{"compound": "rubidium hexafluorobismuthate", "space_group": "Fm3̄m", "method": "r²SCAN, harmonic", "lowest optical phonon frequency ω_opt(Γ) in r2SCAN (< 0 if imaginary) [cm⁻¹]": -4, "r2SCAN frequency of the highest-lying Γ phonon before the LO-TO correction [cm⁻¹]": 564, "min. cell-doubling phonon freq. (r2SCAN, imaginary as negative) [cm⁻¹]": 3, "upper limit of the r2SCAN phonon spectrum [cm⁻¹]": 583}
{"compound": "Rb₃Cl₂", "space_group": "R3̄m", "method": "r²SCAN+rVV10, harmonic", "lowest optical phonon frequency ω_opt(Γ) in r2SCAN (< 0 if imaginary) [cm⁻¹]": 35, "r2SCAN frequency of the highest-lying Γ phonon before the LO-TO correction [cm⁻¹]": 153, "min. cell-doubling phonon freq. (r2SCAN, imaginary as negative) [cm⁻¹]": 7, "wavenumber of the largest imaginary mode at the r²SCAN level (written as negative, 0 if absent) [cm⁻¹]": 0, "upper limit of the r2SCAN phonon spectrum [cm⁻¹]": 153, "avg. phonon freq. (DFT, r2SCAN) [cm⁻¹]": 82}
{"compound": "tetragonal BaTiO3", "space_group": "P4mm", "experiment": "highest zone-centre phonon 519 cm⁻¹ (polycrystal, Raman)", "method": "r²SCAN, harmonic", "lowest optical phonon frequency ω_opt(Γ) in r2SCAN (< 0 if imaginary) [cm⁻¹]": -130, "r2SCAN frequency of the highest-lying Γ phonon before the LO-TO correction [cm⁻¹]": 550, "min. cell-doubling phonon freq. (r2SCAN, imaginary as negative) [cm⁻¹]": -110, "wavenumber of the largest imaginary mode at the r²SCAN level (written as negative, 0 if absent) [cm⁻¹]": -130, "upper limit of the r2SCAN phonon spectrum [cm⁻¹]": 779}
{"compound": "Ra2CeO4", "space_group": "I4/mmm", "method": "r²SCAN, harmonic", "lowest optical phonon frequency ω_opt(Γ) in r2SCAN (< 0 if imaginary) [cm⁻¹]": 44, "r2SCAN frequency of the highest-lying Γ phonon before the LO-TO correction [cm⁻¹]": 471, "min. cell-doubling phonon freq. (r2SCAN, imaginary as negative) [cm⁻¹]": -82, "wavenumber of the largest imaginary mode at the r²SCAN level (written as negative, 0 if absent) [cm⁻¹]": -82, "upper limit of the r2SCAN phonon spectrum [cm⁻¹]": 689}
{"compound": "NaBTeO₅", "space_group": "C2", "method": "r²SCAN, harmonic", "lowest optical phonon frequency ω_opt(Γ) in r2SCAN (< 0 if imaginary) [cm⁻¹]": 105, "r2SCAN frequency of the highest-lying Γ phonon before the LO-TO correction [cm⁻¹]": 1071, "min. cell-doubling phonon freq. (r2SCAN, imaginary as negative) [cm⁻¹]": 60, "wavenumber of the largest imaginary mode at the r²SCAN level (written as negative, 0 if absent) [cm⁻¹]": 0, "upper limit of the r2SCAN phonon spectrum [cm⁻¹]": 1141, "avg. phonon freq. (DFT, r2SCAN) [cm⁻¹]": 468}
{"compound": "germane", "space_group": "Imm2", "method": "r²SCAN+D4, harmonic", "lowest optical phonon frequency ω_opt(Γ) in r2SCAN (< 0 if imaginary) [cm⁻¹]": -926, "r2SCAN frequency of the highest-lying Γ phonon before the LO-TO correction [cm⁻¹]": 2164, "min. cell-doubling phonon freq. (r2SCAN, imaginary as negative) [cm⁻¹]": -918, "wavenumber of the largest imaginary mode at the r²SCAN level (written as negative, 0 if absent) [cm⁻¹]": -926, "upper limit of the r2SCAN phonon spectrum [cm⁻¹]": 2191}
{"compound": "ZrPt", "space_group": "Cmcm", "method": "r²SCAN, harmonic", "lowest optical phonon frequency ω_opt(Γ) in r2SCAN (< 0 if imaginary) [cm⁻¹]": 89, "r2SCAN frequency of the highest-lying Γ phonon before the LO-TO correction [cm⁻¹]": 191, "min. cell-doubling phonon freq. (r2SCAN, imaginary as negative) [cm⁻¹]": -18, "wavenumber of the largest imaginary mode at the r²SCAN level (written as negative, 0 if absent) [cm⁻¹]": -18, "upper limit of the r2SCAN phonon spectrum [cm⁻¹]": 225}
{"compound": "KNa₂BiF₆", "space_group": "Pmn2₁", "method": "r²SCAN+rVV10, harmonic", "lowest optical phonon frequency ω_opt(Γ) in r2SCAN (< 0 if imaginary) [cm⁻¹]": -26, "r2SCAN frequency of the highest-lying Γ phonon before the LO-TO correction [cm⁻¹]": 427, "min. cell-doubling phonon freq. (r2SCAN, imaginary as negative) [cm⁻¹]": -22, "wavenumber of the largest imaginary mode at the r²SCAN level (written as negative, 0 if absent) [cm⁻¹]": -26, "upper limit of the r2SCAN phonon spectrum [cm⁻¹]": 428}
{"compound": "Cs₂LaNpO₆", "space_group": "Fm3̄m", "method": "r²SCAN, harmonic", "lowest optical phonon frequency ω_opt(Γ) in r2SCAN (< 0 if imaginary) [cm⁻¹]": 90, "r2SCAN frequency of the highest-lying Γ phonon before the LO-TO correction [cm⁻¹]": 732, "min. cell-doubling phonon freq. (r2SCAN, imaginary as negative) [cm⁻¹]": 68, "wavenumber of the largest imaginary mode at the r²SCAN level (written as negative, 0 if absent) [cm⁻¹]": 0, "upper limit of the r2SCAN phonon spectrum [cm⁻¹]": 732, "avg. phonon freq. (DFT, r2SCAN) [cm⁻¹]": 238}
{"compound": "BaSb", "space_group": "C2/m", "method": "r²SCAN+rVV10, harmonic", "lowest optical phonon frequency ω_opt(Γ) in r2SCAN (< 0 if imaginary) [cm⁻¹]": 52, "r2SCAN frequency of the highest-lying Γ phonon before the LO-TO correction [cm⁻¹]": 168, "min. cell-doubling phonon freq. (r2SCAN, imaginary as negative) [cm⁻¹]": 26, "wavenumber of the largest imaginary mode at the r²SCAN level (written as negative, 0 if absent) [cm⁻¹]": 0, "upper limit of the r2SCAN phonon spectrum [cm⁻¹]": 168, "avg. phonon freq. (DFT, r2SCAN) [cm⁻¹]": 85}
{"compound": "ThMn₄P₂", "space_group": "P4₂/mnm", "system": "element: Mn", "method": "r²SCAN+rVV10, harmonic", "lowest optical phonon frequency ω_opt(Γ) in r2SCAN (< 0 if imaginary) [cm⁻¹]": 97, "r2SCAN frequency of the highest-lying Γ phonon before the LO-TO correction [cm⁻¹]": 342, "min. cell-doubling phonon freq. (r2SCAN, imaginary as negative) [cm⁻¹]": 65, "wavenumber of the largest imaginary mode at the r²SCAN level (written as negative, 0 if absent) [cm⁻¹]": 0, "upper limit of the r2SCAN phonon spectrum [cm⁻¹]": 349, "avg. phonon freq. (DFT, r2SCAN) [cm⁻¹]": 200}
{"compound": "MgNiH4", "space_group": "Cmcm", "method": "r²SCAN, harmonic", "lowest optical phonon frequency ω_opt(Γ) in r2SCAN (< 0 if imaginary) [cm⁻¹]": -37, "r2SCAN frequency of the highest-lying Γ phonon before the LO-TO correction [cm⁻¹]": 1738, "min. cell-doubling phonon freq. (r2SCAN, imaginary as negative) [cm⁻¹]": -46, "upper limit of the r2SCAN phonon spectrum [cm⁻¹]": 1759}
{"compound": "ScAl2", "space_group": "P6/mmm", "method": "r²SCAN, harmonic", "lowest optical phonon frequency ω_opt(Γ) in r2SCAN (< 0 if imaginary) [cm⁻¹]": 149, "r2SCAN frequency of the highest-lying Γ phonon before the LO-TO correction [cm⁻¹]": 382, "min. cell-doubling phonon freq. (r2SCAN, imaginary as negative) [cm⁻¹]": 79, "wavenumber of the largest imaginary mode at the r²SCAN level (written as negative, 0 if absent) [cm⁻¹]": 0, "upper limit of the r2SCAN phonon spectrum [cm⁻¹]": 409, "avg. phonon freq. (DFT, r2SCAN) [cm⁻¹]": 240}
{"compound": "KAu₃S₂", "space_group": "P3̄m1", "system": "element: K", "method": "r²SCAN, harmonic", "lowest optical phonon frequency ω_opt(Γ) in r2SCAN (< 0 if imaginary) [cm⁻¹]": 43, "r2SCAN frequency of the highest-lying Γ phonon before the LO-TO correction [cm⁻¹]": 337, "min. cell-doubling phonon freq. (r2SCAN, imaginary as negative) [cm⁻¹]": 13, "wavenumber of the largest imaginary mode at the r²SCAN level (written as negative, 0 if absent) [cm⁻¹]": 0, "upper limit of the r2SCAN phonon spectrum [cm⁻¹]": 340, "avg. phonon freq. (DFT, r2SCAN) [cm⁻¹]": 133}
{"compound": "Pd₃Sb", "space_group": "I4/mmm", "method": "r²SCAN, harmonic", "lowest optical phonon frequency ω_opt(Γ) in r2SCAN (< 0 if imaginary) [cm⁻¹]": 66, "r2SCAN frequency of the highest-lying Γ phonon before the LO-TO correction [cm⁻¹]": 189, "min. cell-doubling phonon freq. (r2SCAN, imaginary as negative) [cm⁻¹]": -56, "wavenumber of the largest imaginary mode at the r²SCAN level (written as negative, 0 if absent) [cm⁻¹]": -56, "upper limit of the r2SCAN phonon spectrum [cm⁻¹]": 208}
{"compound": "Ba₂SrHf₂SnO₉", "space_group": "P3̄m1", "method": "r²SCAN, harmonic", "lowest optical phonon frequency ω_opt(Γ) in r2SCAN (< 0 if imaginary) [cm⁻¹]": -23, "r2SCAN frequency of the highest-lying Γ phonon before the LO-TO correction [cm⁻¹]": 819, "min. cell-doubling phonon freq. (r2SCAN, imaginary as negative) [cm⁻¹]": -86, "wavenumber of the largest imaginary mode at the r²SCAN level (written as negative, 0 if absent) [cm⁻¹]": -86, "upper limit of the r2SCAN phonon spectrum [cm⁻¹]": 822}